## Cd2SeTe in P3m1, -1% uniaxial strain along [1-100]
DFT (PBEsol) results
average lateral strain: 0.349 %

## wurtzite SnC, (0001) in-plane biaxial strain of -0.75%
DFT (PBE) results
remark: doubtful
ε_∞ (isotropic average): 10.09

## La3Ni2B2N3 in I4/mmm, -2.4% biaxial strain in the (001) plane
DFT (PBEsol) results
density of states N(E) averaged over approximately E_F ± 0.2 eV: 0.445 states/eV per atom
strain energy E_s: 13.04 meV per atom
mean in-plane stress (negative in compression): -6.219 GPa

## SnTi₄C₃Ge₂ in No. 156
DFT (PBEsol) results
density: 5.024 g/cm^3
average nearest-neighbor distance ⟨d_NN⟩: 2.114 Å
unit cell dimension a: 3.295 Å
lattice constant c: 17.27 Å
first-shell ⟨d⟩ at the Ti site: 1.991 Å

## MnCuCoNi₅ in No. 47
DFT (PBEsol) results
density: 9.166 g/cm^3
average nearest-neighbor distance ⟨d_NN⟩: 2.458 Å
unit cell dimension a: 3.496 Å
lattice constant b: 4.929 Å
lattice constant c: 4.950 Å
average distance from the Cu site to its 12 nearest neighbors: 2.468 Å

## MoS₂, two-dimensional structure, uniaxially strained in-plane by +1%, normal to a shortest lattice vector
SevenNet-l3i5 (machine-learned potential) results
strain energy E_s: 0.828 meV per atom
uniaxial stress as force per unit width (positive for tension): 0.910 N/m

## NaTl-type LiZn in Fd-3m
DFT (PBEsol) results
formation energy from the elements: -0.20 eV atom⁻¹

## hcp Ni in P63/mmc
SevenNet-0 (machine-learned potential) results
V/N: 10.8 Å^3/atom
experiment: Ni (Fm-3m): volume 10.94 Å³/atom (293 K, diffraction)

## Sr₂ScS₃F in No. 107, at p = 4.5 GPa
DFT (PBE) results
V/N: 22.9 Å^3/atom

## LiNbS₂ in No. 187, (0001) in-plane biaxial strain of -0.5%
DFT (PBEsol) results
ε_⊥ (normal to the (0001) plane): 0.293 %

## Cs₂Pb₂Cl₅Br in No. 65, shear strain of +1.5% between the [010] and [100] directions
DFT (PBEsol) results
strain energy E_s: 0.079 meV per atom
shear component of the stress tensor: 0.044 GPa

## Cd₂Zn₃S₃Se₂ in No. 160, (0001) in-plane biaxial strain of +0.8%
Stillinger-Weber (force field) results
strain energy E_s: 1.276 meV per atom
mean in-plane stress (negative in compression): 1.104 GPa